[DFT (r2SCAN)] hexagonal Zr2TiBe3Si3 (space group P63/mcm, #193): theoretical band gap = 0.00 eV
[hybrid DFT (HSE06)] orthorhombic K3SmSb2 (space group Ibam, #72) (remark: 4f levels left out): theoretical band gap = 1.75 eV
[r2SCAN+rVV10] triclinic GeSb2Se7 (space group P1, #1): theoretical band gap = 0.66 eV
[hybrid DFT (HSE06)] chalcopyrite MgSiAs2: theoretical band gap = 1.81 eV [observed: optical gap 1.83 eV (at an unstated temperature)]
[r2SCAN+rVV10] triclinic NbSe (space group P-1, #2), no spin: theoretical band gap = 0.00 eV
[r2SCANh] tetragonal LiBa3Sc2GaAs2O5 (space group I-4m2, #119): theoretical band gap = 1.62 eV
[hybrid DFT (HSE06)] triclinic Na15Sn4ReO18F2 (space group P-1, #2): theoretical band gap = 3.88 eV
[DFT (r2SCAN)] tetragonal HfMo2 (space group I4/mmm, #139): theoretical band gap = 0.00 eV [observed: HfMo2 (Laves): band gap 0 eV (a metal, no gap)]
[DFT (r2SCAN)] TlGeSe3 (space group P21/c): theoretical band gap = 1.41 eV
[r2SCAN+U] orthorhombic CaVO3: theoretical band gap = 0.34 eV
[DFT (r2SCAN)] orthorhombic Mo2Re2H3 (space group Pbam, #55): theoretical band gap = 0.00 eV
[hybrid DFT (HSE06)] orthorhombic Na2GeS3 (space group Cmc21, #36): theoretical band gap = 3.57 eV